First-principles data

compound & symmetry & case & expt. & method & remark & result \\
\hline
Rb$_5$AgO$_2$Te & No. 123 & - & - & GAM & - & elastic stiffness coefficient c$_{44}$ 0.38 GPa; maximum zone-centre vibrational frequency of the computational cell 457.4 cm^-1; Poisson's ratio (Voigt–Reuss–Hill average) 0.406; aggregate compressional wave velocity V$_P$ 2.587 km s⁻¹; v$_t$ (polycrystal) 1.031 km s⁻¹; θ$_D$ from the mean sound velocity 104.9 K \\
AgPbBr3 & Pm & - & - & r2SCAN & - & volume 36.9 Å3/atom \\
YClBr2 & C2/m & +2.25% biaxial strain in the (001) plane, other dimensions held & - & PET-MAD-S 1.6+D3(BJ) (machine-learned potential) & - & E(ε) − E(0) 3.815 meV/atom; mean in-plane stress (negative in compression) 0.775 GPa \\
BI$_3$ & No. 176 & at 4 GPa & BI3 (P63/m) at ambient pressure: volume 38.48 Å³/atom (diffraction) & r²SCAN+D4 & - & volume 30.5 Å3/atom \\
NbSiBi & P4/nmm & - & - & r²SCAN+SOC & - & electronic DOS in a window of about ±0.2 eV centered on the Fermi energy 0.266 states/eV per atom \\
NbMo$_2$C$_2$ & No. 166 & - & - & PET-OMAD-S (machine-learned potential) & - & bulk modulus K 262 GPa \\
TiTaWAg & No. 99 & - & - & HSE06 & - & electronic DOS in a window of about ±0.2 eV centered on the Fermi energy 0.805 states/eV per atom; ⟨v$_F$⟩ 3.809 10⁵ m/s \\
AuInSe$_2$ & No. 166 & - & - & PET-OMat-S (machine-learned potential) & - & volume 29.1 Å3/atom \\
Ti7InN2 & Fm-3m & - & - & HSE06 & doubtful: it includes the strain energy of another functional's geometry & ΔH$_f$ -0.87 eV atom⁻¹ \\
ScTaMo$_4$ & No. 216 & - & - & r2SCAN & - & electron-phonon coupling constant λ 0.294; electron mean free path at 300 K 10.77 nm \\
Na$_2$CsNbO$_4$ & No. 121 & - & - & HISS & without LO-TO splitting & highest-frequency Γ mode without LO–TO splitting 854 cm^-1 \\
Ti$_4$NiPd & No. 65 & - & - & HSE06 & - & frequency of the lowest Γ-point optical mode (negative values denote imaginary frequencies) 90.19 cm^-1 \\